Computed values

Within DFT-r2SCAN, monoclinic Mo₂TaS₆ (space group Cm) is found to have a crystallographic density Dx of 5.43 g cm⁻³, an energy above the convex hull of competing phases of 9 meV/atom, an E_coh per atom of 5.15 eV atom⁻¹ and a DOS at EF of 0.29 per eV per atom. Within DFT-r2SCAN, tetragonal TiZnBi₂O₆ (space group I4mm) is found to have an atomic volume of 13.3 Å³ per atom. Within DFT-r2SCAN, rhombohedral Sn₃PO₄F₃ (space group R3) (remark: without LO-TO splitting) is found to have a highest Γ-point phonon frequency of 1045 1/cm. As measured, it has a highest zone-centre phonon of 1058 cm⁻¹ (powder, FTIR absorption in KBr). Within r²SCAN+rVV10, tetragonal BiCaRb (space group P4/nmm) is found to have a static εr of 10.5.